Computed values

Task: estimate the r²SCAN+rVV10 result for VSiW in #107.
Answer: calculated band-gap energy 0.00 eV

Q: What does r²SCAN give for 3C-SiC in F-43m?
A: The volume is 10.3 Å³/atom.
As measured, it has a volume of 10.35 Å³/atom (diffraction).

Q: What does MS0 give for Ta4CN in #119?
A: The DOS within ~0.2 eV of E_F is 0.721 states/eV per atom.

Q: What does SOGGA give for Ca3Zn5O8 in #156?
A: The calculated band-gap energy is 1.01 eV.